We ran GGA-PBEsol on ordered Ta₀.₅Nb₀.₅P (Imm2, orthorhombic) and found that its G_VRH is 119.8 GPa, its Young's modulus E in the Hill approximation is 302.2 GPa, its Poisson's ratio from the Hill-averaged bulk and shear moduli is 0.262, its longitudinal wave velocity of the polycrystalline aggregate is 6.423 km s⁻¹, its speed of sound (shear waves, polycrystal) is 3.650 km s⁻¹ and its elastic Debye temperature θ_D is 484.5 K.
We ran GFN1-xTB (tight binding) on ordered Si₀.₅Ge₀.₅ (Pmma, orthorhombic) and found that its G_VRH is 38.70 GPa and its Young's modulus E in the Hill approximation is 99.48 GPa.
When wurtzite magnesium telluride (P6₃mc, hexagonal) is calculated with PET-MAD-S 1.6+D3(BJ) (machine-learned potential), the G_VRH is 12.39 GPa, the Young's modulus E in the Hill approximation is 33.33 GPa, the elastic stiffness c11 is 53.34 GPa, the elastic stiffness c12 is 28.83 GPa, the elastic stiffness c13 is 24.62 GPa and the elastic stiffness c33 is 60.24 GPa.
When hexagonal sodium antimonide (P6₃/mmc, hexagonal) is calculated with GGA-PBE, the G_VRH is 12.10 GPa, the Young's modulus E in the Hill approximation is 30.12 GPa, the elastic stiffness c11 is 41.41 GPa, the elastic stiffness c12 is 14.86 GPa and the elastic stiffness c13 is 4.52 GPa.
We ran MEAM (force field) on Mn3FeNi12 (P4/mmm) and found that its G_VRH is 76.15 GPa, its Young's modulus E in the Hill approximation is 200.0 GPa, its elastic stiffness c11 is 247.1 GPa, its elastic stiffness c12 is 143.7 GPa, its elastic stiffness c13 is 143.0 GPa and its elastic stiffness c33 is 250.1 GPa.
When Ge₃SSe₂ (P3̄m1, trigonal) is calculated with MACE-MPA-0 (machine-learned potential), the G_VRH is 32.81 GPa, the Young's modulus E in the Hill approximation is 84.07 GPa, the elastic stiffness c11 is 106.0 GPa, the elastic stiffness c12 is 34.75 GPa, the elastic stiffness c13 is 51.64 GPa and the elastic stiffness c33 is 88.27 GPa.
When WTe2 (R3m) is calculated with rev-vdW-DF2, the G_VRH is 29.32 GPa, the Young's modulus E in the Hill approximation is 70.65 GPa, the elastic stiffness c11 is 133.0 GPa, the elastic stiffness c12 is 26.58 GPa and the elastic stiffness c13 is 14.61 GPa. In experiments on WTe2 (Pmn21), the Young's modulus is 149.1 GPa (monolayer).
We ran PBE+D3(BJ) on Bi₂Te₃ (bismuth telluride) (R3̄m, rhombohedral) (at 4.5 GPa) and found that its G_VRH is 32.65 GPa, its Young's modulus E in the Hill approximation is 83.72 GPa, its elastic stiffness c11 is 104.8 GPa, its elastic stiffness c12 is 29.90 GPa and its elastic stiffness c13 is 53.91 GPa. As measured, Bi2Te3 (R-3m) at ambient pressure has a shear modulus of 18 GPa (polycrystal, 300 K, resonant ultrasound), a Young's modulus of 47 GPa (polycrystal, 300 K, resonant ultrasound), a C11 of 68.47 GPa (single crystal, 300 K, sound velocity), a C12 of 21.77 GPa (single crystal, 300 K) and a C13 of 27 GPa (280 K, ultrasound).
We ran PET-OMAD-S (machine-learned potential) on PtAgRu₃ (R3m, rhombohedral) and found that its G_VRH is 104.2 GPa, its Young's modulus E in the Hill approximation is 273.0 GPa, its elastic stiffness c11 is 443.5 GPa, its elastic stiffness c12 is 195.4 GPa, its elastic stiffness c13 is 126.2 GPa and its elastic stiffness c33 is 392.6 GPa.
When ordered NiGe₀.₅Si₀.₅ (P2₁/c, monoclinic) is calculated with MACE-MPA-0 (machine-learned potential), the G_VRH is 63.47 GPa, the Young's modulus E in the Hill approximation is 166.6 GPa, the Poisson's ratio from the Hill-averaged bulk and shear moduli is 0.312, the longitudinal wave velocity of the polycrystalline aggregate is 5.752 km s⁻¹, the speed of sound (shear waves, polycrystal) is 3.006 km s⁻¹ and the elastic Debye temperature θ_D is 427.0 K.
When In₂AlPAs₂ (I4̄m2, tetragonal) is calculated with PET-OMat-S+D3(BJ) (machine-learned potential), the G_VRH is 30.00 GPa, the Young's modulus E in the Hill approximation is 77.75 GPa, the elastic stiffness c11 is 110.9 GPa, the elastic stiffness c12 is 29.28 GPa, the elastic stiffness c13 is 50.59 GPa and the elastic stiffness c33 is 88.37 GPa.
We ran r²SCAN on InAl2Sb3 (Imm2) and found that its G_VRH is 28.91 GPa and its Young's modulus E in the Hill approximation is 73.07 GPa.
We ran GGA-PBEsol on rhombohedral cesium germanium bromide and found that its G_VRH is 11.10 GPa, its Young's modulus E in the Hill approximation is 26.77 GPa, its elastic stiffness c11 is 33.95 GPa, its elastic stiffness c12 is 8.81 GPa and its elastic stiffness c13 is 8.10 GPa.
We ran GGA-PBEsol on GeHfO₄ (F4̄3m, cubic) and found that its G_VRH is 17.95 GPa, its Young's modulus E in the Hill approximation is 50.87 GPa, its elastic stiffness c11 is 117.6 GPa, its elastic stiffness c12 is 94.37 GPa, its elastic stiffness c44 is 24.01 GPa and its Poisson's ratio from the Hill-averaged bulk and shear moduli is 0.417.
We ran GFN1-xTB (tight binding) on Ga₂AlPAs₂ (Imm2, orthorhombic) and found that its G_VRH is 32.63 GPa, its Young's modulus E in the Hill approximation is 82.96 GPa, its Poisson's ratio from the Hill-averaged bulk and shear moduli is 0.271, its H_V (empirical estimate) is 4.927 GPa, its longitudinal wave velocity of the polycrystalline aggregate is 4.960 km s⁻¹ and its speed of sound (shear waves, polycrystal) is 2.778 km s⁻¹.
We ran GGA-PBE on vacancy-ordered double perovskite Rb₂SeBr₆ (Fm3̄m, cubic) and found that its G_VRH is 4.97 GPa, its Young's modulus E in the Hill approximation is 12.68 GPa, its elastic stiffness c11 is 14.62 GPa, its elastic stiffness c12 is 6.89 GPa and its elastic stiffness c44 is 5.88 GPa.
When Ba2AsNbO6 (P4/mmm) is calculated with MACE-MPA-0 (machine-learned potential), the G_VRH is 62.80 GPa, the Young's modulus E in the Hill approximation is 159.4 GPa, the elastic stiffness c11 is 229.1 GPa, the elastic stiffness c12 is 72.10 GPa, the elastic stiffness c13 is 75.61 GPa and the elastic stiffness c33 is 150.5 GPa.
We ran GGA-PBE on GaN (gallium nitride) (Fm3̄m, cubic) (on the lattice of ScN) and found that its G_VRH is 57.33 GPa, its Young's modulus E in the Hill approximation is 137.7 GPa, its elastic stiffness c11 is 89.31 GPa, its elastic stiffness c12 is 70.45 GPa, its elastic stiffness c44 is 148.9 GPa and its Poisson's ratio from the Hill-averaged bulk and shear moduli is 0.201. Experiment gives unstrained GaN (P63mc) a Poisson's ratio of 0.18 (single crystal, 298 K). Experiment gives unstrained GaN (wurtzite, P63mc) a shear modulus of 121 GPa (single crystal, indentation) and a Young's modulus of 287 GPa.
When Ga₃P₂Bi (I4̄m2, tetragonal) is calculated with GGA-PBE, the G_VRH is 31.35 GPa, the Young's modulus E in the Hill approximation is 79.49 GPa, the elastic stiffness c11 is 106.6 GPa, the elastic stiffness c12 is 26.07 GPa, the elastic stiffness c13 is 39.29 GPa and the elastic stiffness c33 is 91.44 GPa.
When wurtzite aluminum phosphide (P6₃mc, hexagonal) is calculated with GGA-PBE, the G_VRH is 45.53 GPa, the Young's modulus E in the Hill approximation is 115.4 GPa, the elastic stiffness c11 is 149.7 GPa, the elastic stiffness c12 is 56.25 GPa and the elastic stiffness c13 is 40.84 GPa.
When Ga₂B₃P₅ (Imm2, orthorhombic) is calculated with MACE-MPA-0 (machine-learned potential), the G_VRH is 53.89 GPa, the Young's modulus E in the Hill approximation is 137.5 GPa, the Poisson's ratio from the Hill-averaged bulk and shear moduli is 0.276, the H_V (empirical estimate) is 8.137 GPa, the longitudinal wave velocity of the polycrystalline aggregate is 6.847 km s⁻¹ and the speed of sound (shear waves, polycrystal) is 3.809 km s⁻¹.
When HgTe (mercury telluride) (F4̄3m, cubic) is calculated with PET-MAD-S 1.6 (machine-learned potential), the G_VRH is 9.03 GPa, the Young's modulus E in the Hill approximation is 25.10 GPa, the elastic stiffness c11 is 43.35 GPa, the elastic stiffness c12 is 35.32 GPa, the elastic stiffness c44 is 15.40 GPa and the Poisson's ratio from the Hill-averaged bulk and shear moduli is 0.390. As measured, HgTe (F-43m) has a shear modulus of 14.7 GPa, a Young's modulus of 39.4 GPa (290 K, Hill average from single-crystal stiffnesses), a C11 of 54.8 GPa (zincblende, 290 K), a C12 of 38.1 GPa (zincblende, 290 K), a C44 of 20.4 GPa (single crystal, 290 K) and a Poisson's ratio of 0.344 (isotropic average of measured elastic constants).
We ran GGA-PBEsol on wurtzite AlAs (P63mc) and found that its G_VRH is 38.00 GPa, its Young's modulus E in the Hill approximation is 97.02 GPa, its elastic stiffness c11 is 128.4 GPa, its elastic stiffness c12 is 50.69 GPa and its elastic stiffness c13 is 36.52 GPa. Experimentally, AlAs (F-43m) has a shear modulus of 44 GPa and a Young's modulus of 116 GPa.
We ran GFN1-xTB (tight binding) on Pb₄SnSe₅ (I4/mmm, tetragonal) and found that its G_VRH is 47.11 GPa, its Young's modulus E in the Hill approximation is 121.8 GPa, its elastic stiffness c11 is 164.2 GPa, its elastic stiffness c12 is 129.2 GPa, its elastic stiffness c13 is 1.62 GPa and its elastic stiffness c33 is 288.5 GPa.